NiMn(HF2)2F2 (P2_1/c); r²SCAN+U; net magnetic moment μ 0.3 μB per atom
PdBi2 (Pnnm), temperature: 300; PET-MAD, anharmonic (SCPH) (on a structure that the potential relaxed and DFT didn't); lowest static phonon frequency in the supercell at 300 K (SCPH, machine-learned potential) 20 1/cm; static-limit frequency of the lowest-lying mode that doubles the unit cell, from SCPH at 300 K with a machine-learned force field 28 1/cm; degree of anharmonicity σ at 300 K from SCPH with a machine-learning potential 0.25; vibrational free energy F_vib at T = 300 K (SCPH, ML potential) -67.8 meV atom⁻¹; temperature above which the structure is dynamically stable by SCPH with a machine-learning interatomic potential 0.0 K
KCr5S8 (C2/m); r2SCAN; largest atom-resolved magnetic moment 2.73 Bohr magnetons; spontaneous magnetization 0.00 T; energetic preference for ferromagnetism over the lowest-lying alternative ordering -12 meV per magnetic atom
SrZnBiH (P3m1); HSE06; net magnetic moment μ 0.0 μB per atom
TlMoO4 (I41/a), no spin; r2SCAN; calculated density 7.20 g/cm^3; E_coh 4.84 eV atom⁻¹; electronic DOS g(E_F) 0.179 per eV per atom
CoNi3Be4 (Im-3m); PBE; net magnetic moment μ 0.0 μB per atom
La2Ru3Ga (R-3m); PBEsol; volume 18 A^3/atom
Ni2TlBi2Sb (P6_3/mmc), ISPIN = 1; r2SCAN; calculated density 10.03 g/cm^3; E_coh 3.16 eV atom⁻¹; electronic DOS g(E_F) 0.427 per eV per atom
VAu4 (I4/m); PBE; G-modulus 38.9 GPa; Young's modulus of elasticity 107 GPa
LiBF4 (P3_1); r2SCAN; calculated density 1.74 g/cm^3; energy above the convex hull of competing phases 8 meV atom⁻¹; E_coh 5.04 eV atom⁻¹; vs measured: LiBF4 (P3121): density 1.967 g/cm³
CaLuAu2Si2 (P-6m2), ISPIN = 1; r2SCAN; volume 20 A^3/atom
Sc2Cu2Be15 (C2/m); PBE; calculated density 3.09 g/cm^3; energy above the convex hull of competing phases 22 meV atom⁻¹; E_coh 3.91 eV atom⁻¹; electronic DOS g(E_F) 0.31 per eV per atom
CsMgAuTe2 (Cmme); r2SCAN; formation energy per atom -0.9 eV atom⁻¹
RbLiFe2O4 (P6_322); r2SCAN; volume 16 A^3/atom
MgNiO2 (P4/mmm); HSE06+D3; volume 9 A^3/atom
KTl2AsCl6 (C2/m); r²SCAN+rVV10; net magnetic moment μ 0.0 μB per atom
Na2AuBi (Cmcm); r2SCAN; theoretical minimum direct band gap 0.58 eV
Mo3B2C (Cmmm); r2SCAN; volume 10 A^3/atom
YRhIr2B2 (Cmmm); r2SCAN; formation energy per atom -0.8 eV atom⁻¹
KF2 (I4/mcm); PBE0; formation energy per atom -1.8 eV atom⁻¹
Al3P3N8 (R-3m); PBE; G-modulus 234.5 GPa; Young's modulus of elasticity 543 GPa
Hf2NbV6 (P-3m1); PBE; formation energy per atom 0.0 eV atom⁻¹
TaSbO4 (Cmcm); PBE; volume 14 A^3/atom; vs measured: TaSbO4 (Pnna): volume 13.37 Å³/atom (diffraction)
ScCrTcRu (F-43m); r2SCAN; largest atom-resolved magnetic moment 1.56 Bohr magnetons; spontaneous magnetization 0.00 T; abs(P(E_F)) 0.0 %; energetic preference for ferromagnetism over the lowest-lying alternative ordering -46 meV per magnetic atom